First-principles data

Crystal, Symmetry, System, Method, Remark, Result, experiment
AlN2Sc, #74, -, DFT (LDA), -, density ρ 4.307 g cm⁻³; average nearest-neighbour interatomic distance 2.094 Å; lattice parameter a 6.035 Å; cell parameter along the b axis 8.496 Å; c 6.013 Å, -
cubic perovskite SrNbO3, Pm-3m, -1.2% biaxial strain in the (001) plane, AM05, "doubtful: the k-mesh, or the interpolation on it, may be too coarse", density of states at the Fermi level 0.246 states/eV per atom, -
GeSeSn2Te2, #156, -, PET-OMat-S (machine-learned potential), -, enthalpy of formation -0.26 eV/atom, -
C2HfSi, #156, -0.5% biaxial strain parallel to (11-20), DFT-PBE, -, calculated band gap E_g 0.89 eV, -
O8Ti3Zr, #115, -1.2% biaxial strain parallel to (110), rev-vdW-DF2, doubtful, harmonic average of the effective mass of holes over crystal directions 1.970 m0, -
MgO2Zn, #31, uniaxially strained by -3% along [010], revPBE+D3, without LO-TO splitting, ω_max(Γ) 548 1/cm, -
CNbTa, #156, -0.75% biaxial strain parallel to (0001), DFT (LDA), -, mean atomic volume 13.3 Å^3/atom, -
Na2NbO6Ta, #146, -, DFT-PBE, doubtful: it includes the strain energy of another functional's geometry, enthalpy of formation -2.57 eV/atom, -
rock-salt CaS, Fm-3m, +6.75% shear strain between [110] and [001], PBE+D2, -, strain energy E_s 10.22 meV per atom; τ_shear 2.119 GPa, -
Fe3NiB2, Cmcm, +1% biaxial strain in the (001) plane, DFT (LDA), -, magnetization M 1.06 μB per atom, -
K3O8Ta, #121, -1.5% biaxial strain parallel to (001), DFT-r2SCAN, -, electron effective mass 1.51 m0, -
B2 CoGa, -, uniaxially strained by -3.6% along [110], PET-OMAD-S (machine-learned potential), -, strain energy E_s 4.187 meV per atom; tension-positive uniaxial stress -3.413 GPa, -
I2KNa, #166, +3% biaxial strain parallel to (0001), DFT-PBEsol, -, ε_⊥ (normal to the (0001) plane) -3.100 %, -
S3TeW2, #26, uniaxially strained by -3.6% along [100], PBE+D3(BJ), doubtful, electron effective mass 0.47 m0, -
LaLuO3, P3m1, +1% uniaxial strain along [0001], SevenNet-l3i5 (machine-learned potential), -, mean atomic volume 14.8 Å^3/atom, -
Al4CuNi3, #166, -2% biaxial strain parallel to (0001), EAM (force field), -, mean atomic volume 13.1 Å^3/atom, -
ZnTe, P6422, "+2.25% biaxial strain in the (0001) plane, other dimensions held", DFT-PBEsol, doubtful: the gap is so narrow that the bands may be crossed or inverted, calculated smallest direct gap 0.104 eV, "unstrained ZnTe (zincblende, F-43m): band gap 2.3 eV"
CdTe, #181, -, DFT (LDA), -, mean atomic volume 29.9 Å^3/atom, CdTe (F-43m): volume 34.01 Å³/atom (diffraction)
cubic BaF2, Fm-3m, +1.6% uniaxial strain along [111], DFT-PBE, -, static dielectric constant 9.2, unstrained BaF2 (Fm-3m): static permittivity 7.2
Bi2FeInO6, R3, -, LDA+U, -, largest atomic spin magnetic moment 4.134 μ_B, -
chalcopyrite CuGaSe2, -, +0.75% biaxial strain parallel to (001), DFT (LDA), -, lattice parameter a 5.565 Å; c 10.89 Å; density ρ 5.732 g cm⁻³; average nearest-neighbour interatomic distance 2.378 Å; minimum first-shell coordination distance d_min of Se 2.363 Å; longest Se–neighbour distance in the first coordination sphere 2.424 Å, "unstrained CuGaSe2 (chalcopyrite, I-42d): a = 5.614, c = 11.022 Å (X-ray diffraction), density 5.56 g/cm³"
Mo4GaTe8, F-43m, +2% biaxial strain in the (001) plane, DFT-PBEsol, -, magnetization M 0.07 μB per atom, -
MoO6W, #6, -3% biaxial strain parallel to (001), revPBE, -, calculated band gap E_g 0.88 eV, -
Cl2NiO2Sn, -, "two-dimensional crystal, uniaxially strained by +1.5% along a shortest lattice vector", revPBE, -, magnetization M 0.33 μB per atom, -
Nb3Si3Ti2, #193, -, PET-OMAD-S (machine-learned potential), -, compression modulus 157 GPa, -
Mg2BeZnTe4, R3m, -, DFT (LDA), -, harmonic average of the effective mass of holes over crystal directions 0.348 m0, -
Ge2SiTa, #156, -, PET-OMAD-S (machine-learned potential), without LO-TO splitting, ω_max(Γ) 367 1/cm, -
B2 NiAl, Pm-3m, -, DFT-PBE, -, lattice parameter a 2.894 Å; density ρ 5.870 g cm⁻³; average nearest-neighbour interatomic distance 2.506 Å, "a = 2.886 Å (CsCl type (B2)), density 5.86 g/cm³"
A15 Nb3Pt, -, -, DFT-PBEsol, -, lowest zone-centre optic mode frequency (negative when imaginary) 68.67 1/cm, -
TiMoSi, P-62m, -, SevenNet-0 (machine-learned potential), without LO-TO splitting, ω_max(Γ) 396 1/cm, -
Ge5Si4Sn, #82, "under uniaxial strain of +1.6% in the [001] direction, other dimensions fixed", DFT-PBEsol, -, harmonic average of the effective mass of holes over crystal directions 0.108 m0; strain energy E_s 2.167 meV per atom; tension-positive uniaxial stress 1.972 GPa, -
GeO2, P63/mmc, -, DFT-PBE, -, mean atomic volume 21.3 Å^3/atom, GeO2 (P42/mnm): volume 9.22 Å³/atom (diffraction)